Computed values

HSE06 gives Ge4 Pb1 Sn1 in Imm2 an atomic volume of 27.5 Å3/atom.

HSE06 gives La6WO12 in R-3 an atomic volume of 15.9 Å3/atom.

SevenNet-0+D3(BJ) (machine-learned potential) gives LaYO2 in R-3m (at 4.5 GPa) an atomic volume of 19.7 Å3/atom.

OFR2 predicts that B2 Fe1 in P6/mmm has an atomic volume of 7.2 Å3/atom. Measurements on it find a volume of 8.12 Å³/atom (diffraction).